First-principles data

Within PBE+D3, orthorhombic ordered Mg0.5Zn0.5F2 in #65 is found to have a volume of 11.8 Å^3/atom.
C54 TiSi2 in Fddd (-3% uniaxial strain along [001]) was studied in DFT (PBE), where its volume equals 13.9 Å^3/atom. As measured, unstrained TiSi2 (Fddd) has a volume of 14.14 Å³/atom (diffraction).
orthorhombic AlIn2P2Sb in #44 (+2% uniaxial strain along [001], other dimensions held) was studied in PET-MAD-S 1.6+D3(BJ) (machine-learned potential), where its E_strain equals 2.751 meV atom⁻¹ and its uniaxial stress (+ tensile, − compressive) equals 1.685 GPa.
Within AM05, cubic Pd in #225 is found to have a volume of 14.5 Å^3/atom. In experiments on it, the volume is 14.75 Å³/atom (diffraction).
monoclinic ordered SnTe1.5S0.5 in #8 (+1.5% biaxial strain in the (010) plane) was studied in LAK, where its D(E) averaged from about 0.4 eV below to about 0.4 eV above E_F equals 0.256 states/eV per atom.
Within HSE06@PBE, a sheet of MoO3 (-1.2% biaxial strain in its plane) is found to have an EA of 6.48 eV.
AuBi3 in P4/mmm (at 3 GPa) was studied in WC, where its volume equals 29.2 Å^3/atom.
theta-Al2O3 in #12 (+2% biaxial strain in the (001) plane) was studied in DFT (PBEsol), where its calculated electronic band gap equals 4.29 eV. Experimentally, unstrained Al2O3 (θ, C2/m) has a band gap of 7.4 eV.